Calculated properties

When MgSiO3 in R32 is calculated with G0W0+BSE, the refractive index at 589 nm with excitons is 1.706. In experiments on MgSiO3 (clinoenstatite), the refractive index is 1.654 (at 589 nm, single value for biaxial crystal).

When Ba2CuAuO4 in C2/m is calculated with DFT-PBEsol (remark: without LO-TO splitting), the top optical phonon is 618 cm-1.

When Mg2Hg2ZnSe5 in R3m is calculated with DFT-PBEsol, the lowest optical phonon at the zone centre (negative if imaginary) is 17.55 cm⁻¹.

When CsMg4PAs2 in P4/mmm is calculated with optPBE-vdW, the elastic Debye temperature is 279.0 K.

We ran DFT (LDA) on Ni2Se in Cmcm and found that its volume is 14.3 Å³/atom.

We ran DFT (r2SCAN) on Nb2PtSi2 in Immm (on the lattice of Nb2NiSi2) and found that its electron-phonon coupling constant λ is 0.236 and its electrons' mean free path at 300 K is 10.76 nm.

When YCuSSe in P3m1 is calculated with PET-OMat-S+D3(BJ) (machine-learned potential), the energy of formation is -1.36 eV/atom.

We ran DFT (r2SCAN) on MoNi in Pmma and found that its lattice constant a is 4.251 Å, its lattice constant b is 2.604 Å, its lattice constant c is 4.652 Å, its density is 9.971 g/cm³, its mean distance to the nearest neighbour is 2.581 Å and its shortest distance from Ni to its first shell of neighbours is 2.570 Å.

We ran hybrid DFT (HSE06) on Ti3ZnC in P63/mmc and found that its calculated band gap is 0.00 eV.

When NaInS in Cmcm is calculated with DFT-PBEsol (remark: without LO-TO splitting), the top optical phonon is 274 cm-1.

When Ga4AlAs3N2 in C2 (at 8 GPa) is calculated with DFT-PBEsol, the volume is 16.0 Å³/atom.

When RuRh3Ga4 in P4/mmm is calculated with HSE12, the calculated band gap is 0.00 eV.

We ran AM05 on CsOsF6 in R-3 and found that its largest spin moment on one atom is 2.165 μB.

When CaZrSe2 in P63/mmc is calculated with MS1, the energy of formation is -1.59 eV/atom.

When AlBN2 in P-4m2 (P = 6 GPa) is calculated with PBEsol on HSE06 bands + SOC, the electron mobility at 300 K (mean over directions) is 468.7 cm²/(V s), the electron mobility at 300 K (in the basal plane) is 467.6 cm²/(V s) and the electron mobility at 300 K (along c) is 471.1 cm²/(V s).

When BNbO4 in I-4 is calculated with LDA+U, the bulk modulus is 141 GPa.

When Ti3NiRh2 in P4/mmm is calculated with vdW-DF-cx, the calculated band gap is 0.00 eV.

When L12 FePd3 (P = 2.5 GPa) is calculated with MS-PBEl, the net moment is 1.11 μB/atom. Measurements on FePd3 (Cu3Au type (L1_2), Pm-3m) at ambient pressure find a saturation moment per atom of 0.975 μB.

We ran DFT (r2SCAN) on gamma-MoC ((10-10)-plane biaxial strain: +2%) (remark: without LO-TO splitting) and found that its top optical phonon is 575 cm-1.

We ran SevenNet-0 (machine-learned potential) on Mg2RuInGa2 in C2/m and found that its shear modulus (Hill average) is 18.38 GPa, its Young's modulus (Hill average) is 50.45 GPa, its highest zone-centre vibration of the computed cell is 295.8 cm⁻¹, its Poisson's ratio (Hill average) is 0.373, its longitudinal speed of sound in a polycrystal is 3.900 km/s and its transverse speed of sound in a polycrystal is 1.758 km/s.

When TiHfSSe3 in P3m1 (P = 0.5 GPa) is calculated with r²SCAN+rVV10, the volume is 22.7 Å³/atom.

When Ba2Mn2FeCoP4 in C222 (at 9 GPa) is calculated with PET-OMAD-S (machine-learned potential), the volume is 16.0 Å³/atom.

We ran DFT-PBEsol on TaAuAl in I4mm and found that its elastic constant C13 is 155.6 GPa, its elastic constant C33 is 192.7 GPa, its elastic constant C44 is 109.9 GPa, its Drude plasma energy (mean over directions) is 4.235 eV, its Drude plasma energy (in the basal plane) is 4.652 eV and its Drude plasma energy (along c) is 3.243 eV.

When cubic BaNbO3 is calculated with rMS-RPBEl, the volume is 14.0 Å³/atom. Experiment gives it a volume of 13.18 Å³/atom (diffraction).